Computed values

Fe2OF4 [Ima2, orthorhombic] by r²SCAN+U -> E_form -2.30 eV/atom
LaRhIn [P-62m, hexagonal] by r2SCAN -> E_form -0.81 eV/atom
rubidium tetrabromoaurate(III) [P21/c, monoclinic] by r²SCAN+rVV10 -> E_form -0.85 eV/atom; vs lab value: formation enthalpy = -497.5 kJ/mol, or -0.8594 eV/atom (isoperibol solution calorimetry)
Mn2CoPt4 [P2/m, monoclinic] by r2SCAN -> E_form -0.49 eV/atom
KLaVO4 [P4/nmm, tetragonal] by r²SCAN+rVV10 -> E_form -2.95 eV/atom
BaSrNF [R3m] by r2SCAN -> E_form -2.01 eV/atom
K2Tl8Se5 [C2, monoclinic] by r²SCAN+rVV10 -> E_form -0.58 eV/atom
Cs2Au4Be [F-43m, cubic] by r2SCAN -> E_form -0.29 eV/atom
Gd6ZnAl3 [Cmm2] by PBE -> E_form -0.32 eV/atom
TiNiGe [Pnma, orthorhombic] by PBE -> E_form -0.68 eV/atom
Zr2Se3Br [P-3m1, trigonal] by r²SCAN+rVV10 -> E_form -1.53 eV/atom
BeSc2S4 [Pnma, orthorhombic] by r2SCAN -> E_form -1.89 eV/atom